monoclinic diarsenic trisulfide (space group C2/m, no. 12) | PBEsol+D3 | theoretical band gap 0.8 eV [experiment: As2S3 (monoclinic alpha (orpiment), P21/c): band gap 2.7 eV (optical absorption)]